First-principles data

- Cr12SrBa17S36 (space group C2): HSE06 average volume per atom 23.6 Å3/atom
- In8Ag3Sr3 (space group Immm): r²SCAN+rVV10 volumetric mass density 7.05 g/cc, decomposition energy ΔE_d (compound minus competing phases) 14 meV atom⁻¹, crystal binding energy relative to isolated atoms 3.03 eV atom⁻¹, DOS at the Fermi level 0.28 per eV per atom
- V3NbTe8 (space group P-6m2): r²SCAN+rVV10 minimum site-exchange energy of two unlike atoms -0.10 eV
- La3Rh4P4 (space group Immm), (001) surface: RPA, on RPBE's structures RPA adsorption energy of CO -1.29 eV
- Zn4CdSe4S (space group Imm2), Na at the Zn position (Na(Zn)): r²SCAN, against HSE06's band edges acceptor ionization energy 0.38 eV, trap depth of the deepest defect level, relative to the nearest band edge 0.38 eV
- ThSiO4 (space group P21/c): r2SCAN formation energy -3.61 eV atom⁻¹ [measured: formation enthalpy = -2111 kJ/mol, or -3.646 eV per atom (by oxide melt solution calorimetry)]
- (0001) Sn6Mn6Mg surface (space group P6/mmm): r2SCAN ΔE_ads of undissociated H2O at the r²SCAN level -1.12 eV
- (210) RhZrGe surface (space group Pnma): r2SCAN ΔE_ads of undissociated H2O at the r²SCAN level -0.96 eV
- CrAgP2Se6 (space group C2): r²SCAN+rVV10 interlayer sliding barrier 1.42 meV/Å^2
- (312) AuIrNb6 surface (space group Pm-3): r2SCAN surface energy 2.60 J/m2
- NbNpBa2O6 (space group C2/m): r2SCAN (remark: the magnetic order is undecided) magnetic moment per atom 0.40 μB per atom
- Pt7Mn (space group Fm-3m): r2SCAN volumetric mass density 19.44 g/cc, decomposition energy ΔE_d (compound minus competing phases) 0 meV atom⁻¹, crystal binding energy relative to isolated atoms 5.65 eV atom⁻¹, DOS at the Fermi level 1.15 per eV per atom
- ordered Hf0.2Zr0.8C (space group I4/mmm): r2SCAN magnetic moment per atom 0.00 μB per atom
- weberite-type Na2Te2O7: r²SCAN+rVV10 bulk modulus K 116 GPa
- (001) SnNbHf surface (space group I4/mmm): the study of adsorption in HSE06 (starting from r²SCAN's structures) DFT-HSE06 adsorption energy of atomic hydrogen 0.142 eV
- VMg2N3 (space group Cmc21): derived from a search for surface states (r²SCAN) semi-local surface gap normalised to the bulk value, E_g,surf/E_g,bulk 99 %
- ErTiSb (space group I4/mmm), (001) surface: RPBE adsorption energy of atomic oxygen at the GGA-RPBE level -1.597 eV
- (011) GaSc4Te3 surface (space group P2/c): r2SCAN surface energy 0.71 J/m2
- Ga3Zn3Zr2 (space group Pmmm): r2SCAN calculated band-gap energy 0.00 eV
- Ti3Ru (space group Immm): r2SCAN magnetic moment per atom 0.00 μB per atom
- (11-20) Ga5Ca surface (space group P6/mmm): r²SCAN+rVV10 WF 4.08 eV
- Be2IrCo (space group Fm-3m): r2SCAN volumetric mass density 11.15 g/cc, decomposition energy ΔE_d (compound minus competing phases) 40 meV atom⁻¹, crystal binding energy relative to isolated atoms 5.28 eV atom⁻¹, DOS at the Fermi level 0.26 per eV per atom
- Nd4ZrN5 (space group I4): r2SCAN volumetric mass density 7.63 g/cc, decomposition energy ΔE_d (compound minus competing phases) 12 meV atom⁻¹, DOS at the Fermi level 0.17 per eV per atom
- Al3Ga2O8 (space group C2/m), neutral O vacancy (V(O)): PBEsol ΔM_tot per vacancy -2.13 μB
- MnCoAl2 (space group P4/mmm): r2SCAN charge-current spin polarization P_j (majority spin positive) 27 %, lowest plasma frequency ω_p along any direction 4.14 eV, maximum plasma frequency over all directions 5.82 eV, ρ × λ 13.3 10⁻¹⁶ Ω m², best-axis resistivity scaling figure of merit ρ_0 × λ 8.9 10⁻¹⁶ Ω m², worst-axis ρλ product 17.7 10⁻¹⁶ Ω m²
- BiLaCaSrO6 (space group Pc), neutral Bi vacancy (V(Bi)), Bi-rich: r2SCAN ΔE_f 8.86 eV
- Co6Fe5Mn (space group Immm): r2SCAN shear modulus 124 GPa, Young's modulus of elasticity 308 GPa
- TiTeSe (space group P21/m): r²SCAN+rVV10 bulk modulus K 29 GPa
- (10-14) α-Fe2O3 surface: r²SCAN+U+rVV10 surface energy 1.77 J/m2 [measured: Fe2O3 (R-3c): mean surface energy = 1.35 J/m² (300 K)]
- Ti3GeO8 (space group Cmmm): HSE06 calculated direct band gap 3.14 eV
- Dy3SiS2 (space group Immm): r2SCAN shear modulus 60 GPa, Young's modulus of elasticity 147 GPa
- Cd3Nb(H2PO3)8·4H2O (space group P1): r²SCAN+rVV10 volumetric mass density 2.96 g/cc, decomposition energy ΔE_d (compound minus competing phases) 52 meV atom⁻¹, crystal binding energy relative to isolated atoms 4.19 eV atom⁻¹